First-principles data

crystal & symmetry & system & measured & theory & remark & result \\
\hline
Co$_5$SbTe$_2$ & I4/mmm & - & - & r2SCAN+rVV10 & - & elastic stiffness constant C$_{33}$ 53.43 GPa; elastic stiffness constant C$_{44}$ 20.86 GPa; polycrystalline Poisson's ratio ν (Hill average) 0.216 \\
Mo$_2$N$_3$Ti$_2$ & I4/mmm & - & - & DFT-HSE06 & - & DOS near E$_F$ (about ±0.2 eV) 0.295 states/eV per atom; G$_{Hill}$ 192.8 GPa; E$_{VRH}$ 482.0 GPa; elastic stiffness constant C$_{11}$ 682.3 GPa; elastic stiffness constant C$_{12}$ 115.6 GPa; elastic stiffness constant C$_{13}$ 154.2 GPa \\
Li2CdSnS4 & I-42m & +1.5% biaxial strain in the (001) plane & unstrained Li2CdSnS4 (Pmn21): volume 22.48 Å³/atom (296 K, diffraction) & DFT-PBEsol & - & atomic volume 22.4 Å³/atom \\
CoGaMn$_2$ & F-43m & biaxially strained by +1.6% in the (111) plane & - & DFT-PBEsol & doubtful & atomic volume 11.6 Å³/atom \\